Formula, Space group, System, Method, Remark, Result, experiment
stishovite (SiO2), P42/mnm, -, AM05, -, V/N 8 Å³/atom, volume 7.75 Å³/atom (diffraction)
InCl, Cmcm, +1.2% uniaxial strain along [010], HSE06@PBE, -, computed min. direct gap 1.531 eV, -
InAg5Eu, #62, -, PBE+U, -, maximum spin magnetic moment on a single atom 6.740 Bohr magnetons, -
WSeTe, -, "sheet, +4.5% biaxial strain in its plane", DFT (PBE), doubtful, electron affinity 3.9 eV, -
cubic BaTiO3, Pm-3m, -0.5% uniaxial strain along [110], PET-MAD-S 1.6 (machine-learned potential), -, E_strained − E_unstrained 0.282 meV/atom; uniaxial stress (tension positive) -1.435 GPa, -
WTaSe2Te2, #187, under uniaxial strain of -3% in the [1-100] direction, rev-vdW-DF2, -, mean strain normal to the load axis 0.662 %, -
ordered PbZr0.5Hf0.5O3, #99, -, MACE-MPA-0 (machine-learned potential), without LO-TO splitting, highest phonon wavenumber at q = 0 (without LO–TO splitting) 726 1/cm, -
w-BN, P63mc, -3% biaxial strain in the (0001) plane, PET-MAD-S 1.6 (machine-learned potential), -, E_strained − E_unstrained 37.01 meV/atom; mean in-plane stress σ_∥ (positive = tensile) -35.91 GPa, -